VSe2 in P-3m1, on the lattice of SnSe2 by PBE+D3(BJ) -> net magnetic moment 0.39 μB per atom
Mn-Au-Zn compound Mn4AuZn3 in P4/mmm, #123 by DFT-PBE -> net magnetic moment 1.74 μB per atom
F6Ir3MnO4 in Fm-3m, #225 by PBE+U -> net magnetic moment 0.36 μB per atom
Co-Pt-Ni compound CoPtNi2 in Pmmm, #47 by revPBE -> net magnetic moment 0.89 μB per atom
CCrTe in Pmn21, #31 by DFT-r2SCAN -> net magnetic moment 0.75 μB per atom
Ir5CoAl6 in Cmmm, -2% uniaxial strain along [100] by DFT-PBE -> net magnetic moment 0.05 μB per atom
Ta-Co compound TaCo in P-6m2, #187 by DFT-PBE -> net magnetic moment 0.39 μB per atom
Nb3ReS4Se4 in P3m1, at 4 GPa by PBE+D3(BJ) -> net magnetic moment 0.02 μB per atom
vanadium silicide (VSi3) in Pm-3n, #223 by DFT-PBEsol -> net magnetic moment 0.31 μB per atom
lithium nickel niobium oxide (Li3Ni4NbO8) in C2/m, #12 by DFT-r2SCAN -> net magnetic moment 0.00 μB per atom
MnO6Si2Sr in C2/c, #15 by PBE+U -> net magnetic moment 0.00 μB per atom
Fe-Co-Ni compound Fe5Co4Ni in Cmmm, #65, (001) biaxial strain, ε = +2.4% by DFT-PBEsol -> net magnetic moment 2.12 μB per atom [measured: unstrained Fe5Co4Ni (alloy, Im-3m): saturation moment per atom 2.126 μB (300 K, VSM saturation at room temperature)]
cadmium cobalt fluoride (CdCoF4) in Cmmm, #65, ferromagnetic (010) planes stacked antiferromagnetically by DFT-PBEsol -> net magnetic moment 0.00 μB per atom
Na4HgVO5 in Cmcm by PBE+U -> net magnetic moment 0.00 μB per atom
Mn-Fe-Pd-Co compound MnFe2Pd4Co5 in Pmm2, #25 by DFT-PBEsol -> net magnetic moment 1.51 μB per atom
strontium ruthenium niobium oxide (Sr2RuNbO6) in P4/mmm, #123, (001) in-plane biaxial strain of +3%, no out-of-plane cell relaxation by DFT-PBE -> net magnetic moment 0.13 μB per atom
orthorhombic GeMnNi in Pnma, #62, +3.6% strain applied along the [010] axis by DFT-PBE -> net magnetic moment 0.99 μB per atom
EuHfO6SnSr in F-43m, #216 by DFT-PBE -> net magnetic moment 0.70 μB per atom
hafnium zirconium vanadium oxide (Hf2ZrVO8) in Cmmm, #65 by PBEsol+U -> net magnetic moment 0.08 μB per atom
ordered Na0.5Li0.5FeF3 in Amm2, #38 by DFT (LDA) -> net magnetic moment 0.80 μB per atom
Fe-Co-Pt-Ni compound Fe5Co6Pt2Ni in P4mm, #99 by DFT-r2SCAN -> net magnetic moment 1.92 μB per atom
Ce2CoAgIn in Pmc21, +1% biaxial strain in the (100) plane by DFT-PBE -> net magnetic moment 0.05 μB per atom
FeCoB2 in Pmn21, +3% biaxial strain in the (001) plane, other dimensions held by DFT-PBEsol -> net magnetic moment 0.29 μB per atom
WVSe4 in P-6m2, -2.25% uniaxial strain along [1-100], other dimensions held by LAK -> net magnetic moment 0.16 μB per atom
Fe-Pt-Ni compound Fe2PtNi9 in P4/mmm, #123 by DFT-PBE -> net magnetic moment 0.93 μB per atom
sodium lithium nickel fluoride (Na2Li3NiF8) in C2/m, #12 by DFT-r2SCAN -> net magnetic moment 0.07 μB per atom
iron diiodide in C2/m, #12 by rVV10 -> net magnetic moment 0.00 μB per atom
Al-In-Mn-Ni compound AlInMnNi in P4/mmm, #123 by WC -> net magnetic moment 0.64 μB per atom
gadolinium nickel arsenide (GdNi9As5) in P63/mmc, #194 by PBE+U -> net magnetic moment 0.00 μB per atom
calcium magnesium vanadium oxide (Ca2MgV2O7) in Cmc21, #36 by PBE+U -> net magnetic moment 0.00 μB per atom
titanium niobium oxide (TiNbO4) in R-3m, #166 by SCAN -> net magnetic moment 0.17 μB per atom
Mo3S7SeV in P3m1, #156, (0001) biaxial strain, ε = -1.5% by rev-vdW-DF2 -> net magnetic moment 0.06 μB per atom